Computed values

- Ba2LaReO6 [#87]: r²SCAN maximum local magnetic moment 0.85 Bohr magnetons, magnetization 0.00 T, absolute value of the spin polarization at EF 0.0 %, ferromagnetic stabilization energy relative to the lowest competing magnetic order -18 meV per magnetic atom
- KCr5O2N4 [#164]: r²SCAN (remark: the magnetic order is undecided) maximum local magnetic moment 2.40 Bohr magnetons, magnetization 0.29 T, ferromagnetic stabilization energy relative to the lowest competing magnetic order -204 meV per magnetic atom
- NiAs-type MnSb [P63/mmc]: GGA-PBE maximum local magnetic moment 3.24 Bohr magnetons, magnetization 0.91 T, absolute value of the spin polarization at EF 1 %, ferromagnetic stabilization energy relative to the lowest competing magnetic order 31 meV per magnetic atom [lab value: ordered moment = 3.3 μB (powder, for Mn, 293 K, form factor extrapolated to H = 0, neutron diffraction), saturation magnetisation = 0.892 T (hexagonal)]
- TiMn2Rh4Sb3 [Imm2]: r²SCAN+rVV10 maximum local magnetic moment 4.09 Bohr magnetons, magnetization 0.61 T, absolute value of the spin polarization at EF 80 %, ferromagnetic stabilization energy relative to the lowest competing magnetic order 65.4 meV per magnetic atom
- MnTiO(PO4) [#15]: r²SCAN maximum local magnetic moment 4.13 Bohr magnetons, magnetization 0.00 T, ferromagnetic stabilization energy relative to the lowest competing magnetic order -4 meV per magnetic atom
- GaCrO3 [#161]: GGA-PBE maximum local magnetic moment 2.42 Bohr magnetons, magnetization 0.70 T, ferromagnetic stabilization energy relative to the lowest competing magnetic order 8 meV per magnetic atom
- NpMoB4 [#55]: r²SCAN (remark: the magnetic order is undecided) maximum local magnetic moment 3.04 Bohr magnetons, magnetization 0.00 T, absolute value of the spin polarization at EF 0.0 %, ferromagnetic stabilization energy relative to the lowest competing magnetic order -40 meV per magnetic atom
- NiFeF6 [P4/mmm]: r²SCAN+U maximum local magnetic moment 3.93 Bohr magnetons, ferromagnetic stabilization energy relative to the lowest competing magnetic order 33 meV per magnetic atom
- MnF3 (manganese trifluoride) [#13]: r²SCAN+U+rVV10 maximum local magnetic moment 4.16 Bohr magnetons, magnetization 1.08 T, ferromagnetic stabilization energy relative to the lowest competing magnetic order 2.8 meV per magnetic atom [lab value: MnF3 (monoclinic, C2/c): ordered moment = 4 μB (for Mn, neutron diffraction)]
- CrF3 (chromium trifluoride) [#204]: r²SCAN+U maximum local magnetic moment 2.39 Bohr magnetons, magnetization 0.00 T, ferromagnetic stabilization energy relative to the lowest competing magnetic order -17 meV per magnetic atom [lab value: CrF3 (R-3c): ordered moment = 3 μB (for Cr, 4.2 K)]
- ThV2O6 [#12]: r²SCAN maximum local magnetic moment 0.77 Bohr magnetons, magnetization 0.00 T, ferromagnetic stabilization energy relative to the lowest competing magnetic order -6.1 meV per magnetic atom
- YCo2 [P63/mmc]: r²SCAN maximum local magnetic moment 1.71 Bohr magnetons, magnetization 0.62 T, absolute value of the spin polarization at EF 33 %, ferromagnetic stabilization energy relative to the lowest competing magnetic order 41 meV per magnetic atom [lab value: YCo2 (amorphous): saturation moment per atom = 1.07 μB (approximate, moment per Co atom)]
- CuInGaO4 [#10]: r²SCAN maximum local magnetic moment 0.67 Bohr magnetons, magnetization 0.00 T, ferromagnetic stabilization energy relative to the lowest competing magnetic order -5 meV per magnetic atom
- LiAgF5 [#85]: r²SCAN maximum local magnetic moment 0.12 Bohr magnetons, magnetization 0.00 T, ferromagnetic stabilization energy relative to the lowest competing magnetic order -20 meV per magnetic atom
- BaCe2EuO6 [Pmc21]: r²SCAN (remark: the magnetic order is undecided) maximum local magnetic moment 6.49 Bohr magnetons, magnetization 0.50 T, absolute value of the spin polarization at EF 100 %, ferromagnetic stabilization energy relative to the lowest competing magnetic order 0.0 meV per magnetic atom
- Li2CoOS [#26]: r²SCAN maximum local magnetic moment 2.26 Bohr magnetons, magnetization 0.00 T, ferromagnetic stabilization energy relative to the lowest competing magnetic order -60.2 meV per magnetic atom
- FeRh2Cd [Fm-3m]: r²SCAN maximum local magnetic moment 3.45 Bohr magnetons, magnetization 0.90 T, absolute value of the spin polarization at EF 43 %, ferromagnetic stabilization energy relative to the lowest competing magnetic order 227 meV per magnetic atom
- LuMn2Te5 [#129]: r²SCAN maximum local magnetic moment 4.19 Bohr magnetons, magnetization 0.00 T, absolute value of the spin polarization at EF 0.0 %, ferromagnetic stabilization energy relative to the lowest competing magnetic order -385 meV per magnetic atom
- NiCr3O6 [#146]: r²SCAN+rVV10 maximum local magnetic moment 2.22 Bohr magnetons, magnetization 0.00 T
- MnCoRhSb [#216]: r²SCAN maximum local magnetic moment 3.88 Bohr magnetons, magnetization 1.19 T, absolute value of the spin polarization at EF 100 %, ferromagnetic stabilization energy relative to the lowest competing magnetic order 51 meV per magnetic atom [lab value: MnCoRhSb (alloy, F-43m): saturation moment per atom = 1.375 μB (5 K, SQUID magnetometry)]
- Cu3Mg(OH)6Cl2 [P-3m1]: r²SCAN+rVV10 (remark: the magnetic order is undecided) maximum local magnetic moment 0.70 Bohr magnetons, magnetization 0.18 T, ferromagnetic stabilization energy relative to the lowest competing magnetic order 0.0 meV per magnetic atom
- KCrSe2 [I-42d]: r²SCAN maximum local magnetic moment 2.95 Bohr magnetons, magnetization 0.31 T, absolute value of the spin polarization at EF 100 %, ferromagnetic stabilization energy relative to the lowest competing magnetic order 70 meV per magnetic atom [lab value: KCrSe2 (R-3m): saturation moment per atom = 0.6825 μB (in a saturating field, 2 K, vibrating-sample magnetometry)]
- CuFe2O4 (copper(II) ferrite) [#11]: r²SCAN maximum local magnetic moment 3.74 Bohr magnetons, magnetization 0.16 T, ferromagnetic stabilization energy relative to the lowest competing magnetic order -188 meV per magnetic atom [lab value: CuFe2O4 (phase not stated): saturation magnetisation = 0.17 T (saturation)]
- Pd(BF4)F [#63]: r²SCAN maximum local magnetic moment 1.26 Bohr magnetons, magnetization 0.00 T, ferromagnetic stabilization energy relative to the lowest competing magnetic order -275 meV per magnetic atom